Calculated properties

* InMnP [P4/nmm]: DFT (LDA) theoretical Eg 0.0 eV
* orthorhombic ordered Ga₀.₅Al₀.₅BN₂ [Amm2]: SCAN theoretical Eg 3.7 eV
* TeO3 [R-3c], +3% uniaxial strain along [0001], other dimensions held: RS-DDH theoretical Eg 2.8 eV; vs expt.: unstrained TeO3 (VF3-type rhombohedral (phase I, beta-TeO3), R-3c): band gap = 3.25 eV (powder)
* ZrMo2SiC4 [P3m1], +1% biaxial strain in the (10-10) plane: DFT-HSE06 theoretical Eg 0.0 eV